First-principles data

formula; space group; system; theory; remark; volume per atom [Å^3/atom]; measured
MgEr; Pm-3m; -; PBEsol+U; doubtful; 25.9; volume 26.54 Å³/atom (diffraction)
matlockite-type calcium hydride bromide; -; under biaxial strain of +2% in the (001) plane; PBE+D3(BJ); -; 18.9; unstrained CaHBr (P4/nmm): volume 19.62 Å³/atom (diffraction)
CuInSSe; I212121; -; PBE; -; 23.6; -
FeB-type titanium monosilicide; Pnma, No. 62; -; PBE; -; 14.9; -
InAl3As4; P-4m2, No. 115; -; PET-OMAD-S (machine-learned potential); -; 24.1; -
NaCl-type indium phosphide; -; -; PBE; -; 21.2; InP (F-43m): volume 25.41 Å³/atom (diffraction)
bismuth monochloride; C2/m, No. 12; -; PET-OMAD-S+D3(BJ) (machine-learned potential); doubtful: it relaxed to a cell whose proportions differ from the given one's by over 8%; 28.0; -
ZrHfO4; P-4m2, No. 115; -; PBEsol; -; 11.0; -